BaHfPb2O6 (F-43m) / HSE06 / lowest photon energy hν with α ≥ 10 μm⁻¹ 4.819 eV / 589 nm reflectivity 14.10 % / n at 589 nm 2.203 / optical constant k at λ = 589 nm 0.000 / n at 193 nm 1.980 / optical constant k at λ = 193 nm 0.943
InSbH6 (Fm-3m) / PBEsol / mean density of states in a window of roughly ±0.2 eV centred on EF 0.119 states/eV per atom
KNiO₆I (P312, trigonal) / LDA+U / volume 13.8 Å^3/atom
Cu₂CdSnS₄ (copper cadmium tin sulfide) (Pmm2, orthorhombic) / AM05 (remark: doubtful: it includes the strain energy of another functional's geometry) / ΔHf -0.34 eV per atom
CoSnO3 (R-3) / r2SCAN / magnetization M 0.60 μB per atom
Nb2HfTaC2N2 (C2/m) / HSE06 / mean density of states in a window of roughly ±0.4 eV centred on EF 0.276 states/eV per atom
Pd₂Sn₃ (P3̄m1, trigonal), constrained to the Pd₂In₃ lattice / r2SCAN / nearest-neighbor distance averaged over all atoms 2.721 Å / average Sn-site bond length (first coordination sphere) 2.972 Å
WNi₄Al (F4̄3m, cubic) / HSE06 / calculated energy band gap 0.00 eV
C₃₀H₃₂N₂O₂ (P1̄, triclinic) / rVV10 (remark: doubtful: two programs disagree under rVV10) / volume 8.4 Å^3/atom; vs observed: volume = 9.14 Å³/atom (293 K, diffraction)
Cs2NaScCl6 double perovskite (Fm-3m), -2% biaxial strain in the (001) plane / r2SCAN / strain-induced change in total energy 3.987 meV atom⁻¹ / average in-plane stress (tensile positive) -1.163 GPa
wurtzite InN (P63mc), +3% shear strain between [11-20] and [1-100] / MACE-MPA-0 (machine-learned potential) / strain-induced change in total energy 2.305 meV atom⁻¹ / shearing stress (τ) 1.521 GPa
MoPd₂Cu (I4/mmm, tetragonal) / MACE-MPA-0 (machine-learned potential) / ΔHf 0.02 eV per atom
Nb4MnCrB4 (P4/m) / PBEsol / B0 281 GPa
V4Co5Sb5 (I-4), -1% biaxial strain in the (100) plane / r2SCAN / strain-induced change in total energy 2.967 meV atom⁻¹ / average in-plane stress (tensile positive) -2.837 GPa
NbO2 (C2/m) / SevenNet-l3i5 (machine-learned potential) / Debye characteristic temperature from elastic data 358.6 K; vs observed: NbO2 (I41/a): Debye temperature = 591 K (single crystal, 295 K, from elastic constants, ultrasonic pulse transit times)
CoIn₂TiO₆ (R3, rhombohedral), (0001) in-plane biaxial strain of +0.75% / PBEsol (remark: doubtful: the gap is so narrow that the bands may be inverted) / hole effective mass mh* harmonically averaged over directions 4.483 m_e